Calculated properties

MACE-MPA-0 (machine-learned potential) predicts that Sn7S2Se2Te3 (space group No. 12) (remark: without LO-TO splitting) has a highest optical phonon frequency at Γ of 172 cm⁻¹.
SevenNet-l3i5 (machine-learned potential) gives zircon GdVO4 (remark: without LO-TO splitting) a highest optical phonon frequency at Γ of 849 cm⁻¹. Experimentally, it has a highest zone-centre phonon of 884 cm⁻¹ (Raman).
HSE06 hybrid DFT gives Zr2N (space group No. 141) ((001) plane strained biaxially by +4.5%) (remark: without LO-TO splitting) a highest optical phonon frequency at Γ of 561 cm⁻¹.
AM05 predicts that Ti2Ir (space group No. 140) (remark: without LO-TO splitting) has a highest optical phonon frequency at Γ of 275 cm⁻¹.
DFT (PBEsol) predicts that AgMn2GaSe4 (space group No. 121) (cell parameters taken from AgCd2GaSe4) (remark: without LO-TO splitting) has a highest optical phonon frequency at Γ of 212 cm⁻¹.
DFT (PBEsol) predicts that Hg2Zn2STe2Se (space group No. 6) (remark: without LO-TO splitting) has a highest optical phonon frequency at Γ of 277 cm⁻¹.
HSE06 hybrid DFT predicts that NbMoPd (space group No. 129) ((001) biaxial strain, ε∥ = +2%, ε⊥ = 0) (remark: without LO-TO splitting) has a highest optical phonon frequency at Γ of 268 cm⁻¹.
BEEF-vdW gives PbSnSe2 (space group No. 123) ((001) plane strained biaxially by -1.6%) (remark: without LO-TO splitting) a highest optical phonon frequency at Γ of 83 cm⁻¹.
PET-OMAD-S (machine-learned potential) gives Ca3STe2 (space group No. 164) (remark: without LO-TO splitting) a highest optical phonon frequency at Γ of 253 cm⁻¹.
DFT (PBEsol) gives SrCu4As2 (space group No. 166) (remark: without LO-TO splitting) a highest optical phonon frequency at Γ of 210 cm⁻¹.
r2SCAN meta-GGA gives Nb5Ni (space group No. 123) (remark: without LO-TO splitting) a highest optical phonon frequency at Γ of 227 cm⁻¹.
DFT (PBEsol) predicts that Na2HfO3 (space group No. 15) (remark: without LO-TO splitting) has a highest optical phonon frequency at Γ of 711 cm⁻¹.
rVV10 gives ZrMoSe3Te (space group No. 156) (remark: without LO-TO splitting) a highest optical phonon frequency at Γ of 277 cm⁻¹.
r2SCAN meta-GGA gives CaHOBr (space group No. 186) (remark: without LO-TO splitting) a highest optical phonon frequency at Γ of 3727 cm⁻¹.
PBE0 predicts that YCrF6 (space group No. 148) ((0001) plane strained biaxially by -3%) (remark: without LO-TO splitting) has a highest optical phonon frequency at Γ of 642 cm⁻¹.
HSE06 hybrid DFT gives AuBiOTe (space group No. 67) (under 1.5 GPa) (remark: without LO-TO splitting) a highest optical phonon frequency at Γ of 384 cm⁻¹.
HSE06 hybrid DFT gives ReB2-type RuB2 (space group P63/mmc) (-1% uniaxial strain along [0001]) (remark: without LO-TO splitting) a highest optical phonon frequency at Γ of 761 cm⁻¹.
LC-ωPBE predicts that Cu2CdSiSe4 (space group No. 121) (remark: without LO-TO splitting) has a highest optical phonon frequency at Γ of 461 cm⁻¹.
MACE-MPA-0 (machine-learned potential) gives TaRhNi2 (space group No. 139) (remark: without LO-TO splitting) a highest optical phonon frequency at Γ of 200 cm⁻¹.
HSE06 hybrid DFT gives ScCuSe2 (space group R-3m) (remark: without LO-TO splitting) a highest optical phonon frequency at Γ of 319 cm⁻¹.
optB88-vdW predicts that HfSe3 (space group No. 11) (remark: doubtful: the smearing may have much effect on the result; without LO-TO splitting) has a highest optical phonon frequency at Γ of 267 cm⁻¹. Experiment gives it a highest zone-centre phonon of 296 cm⁻¹ (298 K, Ag mode, Raman).
DFT (PBEsol) gives MgGa2SnAs4 (space group No. 121) (remark: without LO-TO splitting) a highest optical phonon frequency at Γ of 319 cm⁻¹.
DFT-LDA predicts that O1-NiO2 (remark: without LO-TO splitting) has a highest optical phonon frequency at Γ of 664 cm⁻¹.
DFT (PBEsol) gives tetragonal HfO2 ((001) plane strained biaxially by -1.2%) (remark: without LO-TO splitting) a highest optical phonon frequency at Γ of 700 cm⁻¹. When unstrained HfO2 (monoclinic, P21/c) is measured, the highest zone-centre phonon is 774 cm⁻¹ (highest Raman-active mode, Raman spectroscopy).
DFT (PBEsol) predicts that GdNi2B2C (space group No. 139) (remark: without LO-TO splitting) has a highest optical phonon frequency at Γ of 1284 cm⁻¹.
MACE-MPA-0+D3(BJ) (machine-learned potential) predicts that ZnAl2SiP4 (space group No. 121) (remark: without LO-TO splitting) has a highest optical phonon frequency at Γ of 448 cm⁻¹.
HSE06 hybrid DFT predicts that ScNaTe2 (space group No. 113) (cell parameters taken from ScAgTe2) (remark: without LO-TO splitting) has a highest optical phonon frequency at Γ of 277 cm⁻¹.
rigid-ion Morse (force field) gives NiCr2SnO6 (space group No. 146) (remark: without LO-TO splitting) a highest optical phonon frequency at Γ of 805 cm⁻¹.
r2SCAN meta-GGA gives B-V2O5 (remark: without LO-TO splitting) a highest optical phonon frequency at Γ of 966 cm⁻¹. In the lab, V2O5 (layered V2O5 (PDF 41-1426), Pmmn) shows a highest zone-centre phonon of 996 cm⁻¹ (powder, operando Raman spectroscopy).
DFT (PBEsol) gives Mg2HgSSe2 (space group No. 156) (remark: without LO-TO splitting) a highest optical phonon frequency at Γ of 312 cm⁻¹.
r2SCAN meta-GGA predicts that Ag2VPO6 (space group No. 12) ((010) biaxial strain, ε∥ = +2%, ε⊥ = 0) (remark: without LO-TO splitting) has a highest optical phonon frequency at Γ of 1047 cm⁻¹.
HSE06 hybrid DFT predicts that Zr3SnO8 (space group No. 215) (remark: without LO-TO splitting) has a highest optical phonon frequency at Γ of 740 cm⁻¹.